Simulation summary

compound & symmetry & measured & method & bulk modulus [GPa] \\
\hline
iron phosphate & P1̄ & FePO4 (P3121): bulk modulus 24.2 GPa (high-pressure neutron powder diffraction) & r2SCAN+U & 38 \\